Within PBEsol, the hexagonal Hf4C2AsSe(11-20) surface (space group P-6m2) (8.5 Å thick film) is found to have a N(E) within ~0.2 eV of E_F of 0.465 states/eV per atom.
the hexagonal Zr2NiAsP(11-20) surface (space group P63/mmc) (7.6 Å thick film) was studied in HSE12, where its work function equals 3.89 eV.
A neutral W vacancy (site 1 of 2) in Ta2W2MoSi10 (space group Fmm2) (45-atom cell) was studied in HSE06, where its N(E) within ~0.4 eV of E_F equals 0.213 states/eV per atom.
Within HSE06, the monoclinic MnFeS3(110) surface (space group P21/m) (11.2 Å thick film) is found to have a calculated band-gap energy of 0.00 eV.
Within HSE12s, the monoclinic Ba2TaN3(001) surface (space group C2/c) (6.6 Å thick film) (remark: doubtful: it includes the strain energy of another functional's geometry) is found to have a surface formation energy of 0.71 J/m2.
Within rVV10, triclinic HgVO3 (space group P-1) (remark: doubtful) is found to have a m_e* of 1.54 m_0.
trigonal ordered Ta0.5Nb1.5IrAl3 (space group P3m1) was studied in r²SCAN, where its formation energy equals -0.70 eV/atom.
Within PBEsol, tetragonal KLaNb2O6 (space group I-42m) is found to have a N(E) within ~0.2 eV of E_F of 0.277 states/eV per atom.
Within PBEsol+DMFT, an isolated sheet of monoclinic CrPS3Te (space group C2/m) (layer count 2) is found to have a max. long-lived d moment (PM state) of 3.176 μ_B and a max. d-shell μ_inst of 3.389 μ_B.
Within LC-ωPBE, a copper atom occupying a lead lattice site (Cu_Pb) in orthorhombic lead zirconate (PbZrO3) (space group Imma) (substituted fraction x = 1/8) (remark: doubtful) is found to have a calculated widest band gap in the vicinity of the Fermi level of 5.496 eV.
Within PBEsol+D3(BJ), the monoclinic MgCd2STe2(010) surface (space group Cm) (8.8 Å thick film) is found to have an ionization potential (IP) of 5.61 eV.
orthorhombic Pt5Zn2Al (space group Pbam) was studied in PBEsol, where its frequency of the lowest Γ-point optical mode (negative values denote imaginary frequencies) equals 39.79 1/cm.
orthorhombic LaYCu2Hf4N8 (space group Amm2) was studied in r²SCAN, where its formation energy equals -1.52 eV/atom.
An isolated sheet of monoclinic GaBNP (space group C2/m) (layer count 2) was studied in r²SCAN+D3(BJ)-ATM, where its calculated band-gap energy equals 1.64 eV.
The (110) surface of M-type GdTaO4 (space group C2/c) (14.4 Å film) was studied in PBEsol, where its largest local spin magnetic moment μ_spin equals 6.873 μ_B.
tetragonal Au2Ag2SnBi (space group I4mm) was studied in SevenNet-0 (machine-learned potential), where its B_0 equals 70 GPa.
Within r²SCAN+rVV10, the (001) surface of MgTi4N5 (space group Immm) (7.5 Å film) is found to have a N(E) within ~0.2 eV of E_F of 0.588 states/eV per atom.
Within PBEsol+SOC, tetragonal TiTa2 (space group I4/mmm) is found to have a N(E) within ~0.2 eV of E_F of 1.793 states/eV per atom and an average band velocity magnitude at E_F of 3.177 10⁵ m/s.
Within HSE06, a nitrogen atom occupying an oxygen lattice site (N_O) (6-fold site) in tetragonal strontium titanate (space group I4/mcm) (x_N = 16.7%) is found to have a calculated widest band gap in the vicinity of the Fermi level of 0.855 eV, a calculated energy separation between the highest filled and lowest empty states of 0.000 eV, a total magnetization of the cell of 1 μ_B and a largest local spin magnetic moment μ_spin of 0.599 μ_B. In the lab, SrTiO3 (perovskite, I4/mcm) shows a band gap of 3.25 eV (single crystal, 8 K, time-gated photoluminescence).
Ge2SeTe (space group R3m) was studied in r²SCAN, where its formation energy equals -0.09 eV/atom.
V8Cr (space group I4/mmm) was studied in MACE-MPA-0 (machine-learned potential), where its V/N equals 13.0 Å^3/atom.
orthorhombic GeSeTe (space group Pmm2) was studied in LDA, where its calculated band-gap energy equals 0.00 eV.
A neutral cadmium monovacancy (V_Cd) (next to 2 Se and 2 Te) in orthorhombic ordered Mg0.5Cd0.5Se0.25Te0.75 (space group Pmm2) (32-atom cell, chemical potentials of the pure elements) was studied in r²SCAN, where its ΔE_f equals 3.00 eV.
Sn substituting for Ge in B20 RuGe (space group P213) (25% Sn) was studied in N12, where its calculated energy separation between the highest filled and lowest empty states equals 0.062 eV.